KMnCl3 (Pnma): calculated and measured properties

### Néel temperature
| source | value | notes |
|---|---|---|
| r2SCAN+U | 77 K | calculated |
| lab | 102 K | α |
| lab | 100 K | roughly |